Crystal  Symmetry  System  Functional  Result  experiment
ScInN₂  Pmc2₁  -  HSE06  HSE06 Fermi surface complexity factor for electrons 1; effective mass m* of electrons along the axis of smallest mass from the HSE06 hybrid functional 0.24 m0; largest principal electron effective mass (HSE06) 0.44 m0; min[E_CB2(k) − E_CB1(k)] for k near the CBM (HSE06) 1.91 eV; assured electron Fermi-surface complexity factor N_v*K* at the HSE06 level 1; assured conduction-band density of states effective mass at the HSE06 level 0.35 m0  -
Zn₈Ta₁₅MoN₃₂  P1  -  r²SCAN  formation enthalpy -0.95 eV atom⁻¹  -
LaRhZn  Pnma  -  r²SCAN  calculated band-gap energy 0.00 eV  -
double perovskite Sr2NiTeO6  C2/m  -  HSE06  formation enthalpy -2.05 eV atom⁻¹  -
BaAg₂SnS₄  I222  -  a calculation of effective masses (r2SCAN on HSE06's structure, without spin-orbit coupling)  depth of the highest opposite-spin valence state below the valence band maximum 0.00 eV  -
Mn4Fe3Al  Immm  -  r²SCAN  modulus of elasticity in shear 70 GPa; Young's modulus (Y) 173 GPa  -
Cd₃Mo(H₂PO₃)₈·4H₂O  P1  -  r2SCAN+rVV10  modulus of elasticity in shear 16 GPa; Young's modulus (Y) 41 GPa  -
DyRu2P2  I4/mmm  -  r2SCAN, with faces that a learned potential relaxed and DFT didn't  E_f (5 nm NP, from slabs relaxed by MLIP, not DFT) -0.909 eV atom⁻¹  -
HfZnAl  Imma  -  r²SCAN  atomic volume 16.5 Å³ per atom  -
InAsSe  Pnma  neutral point defect V_Se  r²SCAN  total magnetic moment change ΔM upon vacancy formation 0.00 μB  -
Pd₅Au₃  Cmmm  (2 2 1) face  r²SCAN  DFT-r2SCAN adsorption energy of atomic hydrogen -0.74 eV; DFT-r2SCAN adsorption energy of atomic sulfur -1.742 eV; r2SCAN adsorption energy of H relative to that of S 1.00 eV  -
Bi₂TiO₅  Cmc2₁  -  r2SCAN+rVV10  bulk modulus 54 GPa  -
Ta2MnB2  P4/mbm  -  r²SCAN  formation enthalpy -0.70 eV atom⁻¹  -
Te2SO7  Pmn21  (110) surface  r2SCAN+D4  surface energy per unit area 0.46 J/m^2  -
InAlTe3  Cc  -  DD-r2SCANH with spin-orbit coupling  energy by which the lowest direct gap exceeds the band gap with the DD-r2SCANH functional 0.29 eV  -
ilmenite cadmium metatitanate  R3̄  -  G0W0 with spin-orbit coupling  calculated band-gap energy 4.89 eV  CdTiO3 (R-3): band gap = 4.0 eV (film, 151.04 nm, UV-Vis transmission)